SevenNet-l3i5 (machine-learned potential) predicts that LaO6Sr2Ta (R-3, #148) has a cell volume per atom of 15.6 Å^3/atom.
PET-OMat-S+D3(BJ) (machine-learned potential) gives C36H32O4 (P-1, #2) (at 1 GPa) a cell volume per atom of 8.6 Å^3/atom. As measured, C36H32O4 (P-1) at ambient pressure has a volume of 9.74 Å³/atom (293 K, diffraction).